Computed values

DFT-PBEsol run on CdCuLa(10-10) slab (space group P-62m, no. 189) finished: E_surf = 1.11 J/m2
DFT-r2SCAN run on BCaNaO3 (space group P6_3/m, no. 176) (remark: without LO-TO splitting) finished: highest phonon wavenumber at q = 0 (without LO–TO splitting) = 1227 cm-1
DFT-r2SCAN run on F6GaLiRb2 (space group P4/mmm, no. 123) (remark: without LO-TO splitting) finished: highest phonon wavenumber at q = 0 (without LO–TO splitting) = 520 cm-1
DFT-r2SCAN run on Al4GaO20Sb5 (space group C2/m, no. 12) finished: density ρ = 5.94 g/cm3, signed distance to the hull of all other phases (positive above) = 8 meV per atom, cohesive energy (E_coh) = 5.09 eV atom⁻¹
DFT-r2SCAN run on AlGa2Sb3 (space group Imm2, no. 44) finished: high-frequency relative permittivity = 13.29, min ω_opt(Γ) = 61 cm-1, highest Γ-point phonon frequency including LO–TO splitting = 322 cm-1, reciprocal effective permittivity for polarons (1/ε∞ − 1/ε0) = 0.0065
crystal optics for second-harmonic generation (r2SCAN's bands, shifted to HSE06's gap) run on Cd2B5O9At·H2O (space group P1, no. 1), wavelength: 1064 finished: Poynting-vector walk-off ρ (optimal PM direction, λ = 1064 nm) = 1.0 degrees, optical anisotropy Δn (1064 nm) = 0.045, shortest phase-matching SHG output wavelength = 474 nm
r2SCAN+rVV10 run on ZnCrO4 (space group Cmcm) finished: volume per atom = 11.7 A^3/atom
DFT-r2SCAN run on KO2Tl (space group R-3m, no. 166) finished: net magnetic moment μ = 0.00 μB/atom
DFT-HSE06 run on CuAlSn2P4 (space group I-42m) finished: signed distance to the hull of all other phases (positive above) = 1 meV per atom
G₀W₀@r2SCAN (with r2SCAN's spin-orbit coupling added) run on AcBiNb2O8 (space group C2, no. 5) finished: computed Eg^dir (G0W0+SOC) = 4.31 eV, computed offset of the smallest direct gap above the band gap in G0W0 with SOC = 0.08 eV
DFT-r2SCAN run on KN3 (space group P2/m, no. 10) finished: volume per atom = 17.0 A^3/atom [lab value: KN3 (I4/mcm): volume 16.62 Å³/atom (diffraction)]
PET-OMAD run on half-Heusler MgPtSb (space group F-43m) finished: isochoric thermal pressure coefficient γV (ML potential, 300 K) = 3.63 MPa/K
r2SCAN+rVV10 run on CaTe2Y (space group R-3m, no. 166) finished: volume per atom = 30.1 A^3/atom
r2SCAN+rVV10 run on IIrLa2 (space group P6_3/mmc, no. 194) finished: volume per atom = 31.5 A^3/atom
DFT-r2SCAN run on LiTa3C4 (space group Pm-3m) finished: volume per atom = 10.8 A^3/atom
DFT-r2SCAN run on Ca3La2YO3(BO3)3 (space group P1) finished: volume per atom = 13.0 A^3/atom
r2SCAN+D4 run on F2O3Te2 (space group P-1, no. 2) finished: net magnetic moment μ = 0.00 μB/atom
DFT-r2SCAN run on SbSiTe3 (space group R-3, no. 148) finished: effective hole mass mh* along the direction of largest mass = 0.63 m_0, vertical energy spacing from the valence band edge to the next band below = 1.24 eV, closest approach in energy of the next band to the lowest conduction band in the vicinity of the CBM = 0.42 eV, closest approach in energy of the top valence band to the next lower band around the VBM = 1.10 eV, Nv*K* (electrons, r2SCAN) = 1.0
DFT-r2SCAN run on AsCd2Na2Sn (space group P4mm, no. 99) finished: phonon-limited electrical resistivity at 300 K in the lowest-resistivity direction = 21.31 uOhm cm, resistivity anisotropy ρ_max/ρ_min = 28.20, electrical resistivity due to phonon scattering at 77 K, calculated with Ziman's formula and the r2SCAN functional = 7.18 uOhm cm, r2SCAN phonon-limited TCR at 300 K = 0.34 % per K, τ_Drude (300 K, r2SCAN) = 11.1 fs, Drude plasma frequency calculated with r2SCAN = 3.75 eV
PBEsol, for the best-conducting or the mean polarisation run on BMg2Pt2 (space group P4/mbm, no. 127), wavelength: 633, thickness: 10 finished: energy ħω_pl of the lowest plasma resonance (highest-conductivity or mean polarisation) = 12.83 eV
r2SCAN+rVV10 run on Th2Te5 (space group I4/mmm) finished: transparency bandwidth above the lowest plasmon energy = 0.00 eV, spectral bandwidth of optical hyperbolicity = 1.06 eV, C* (CIE L*C*h) = 6, L* colour parameter = 72, CIE a* = -5, b* value = 2
r2SCAN+rVV10 run on Tl2Se3 (space group C2/c) finished: net magnetic moment μ = 0.00 μB/atom
PBEsol with the coupling to phonons run on PdPt3 (space group P6_3/mmc, no. 194) finished: Sommerfeld coefficient = 28.58 mJ/(mol K²)
an independent-particle absorption spectrum (r2SCAN+D4, shifted to HSE06's gap) run on S3Ti (space group P2_1/m, no. 11) (remark: 0.57 eV above the gap) finished: photon energy at α = 1 × 10⁴ cm⁻¹ = 1.64 eV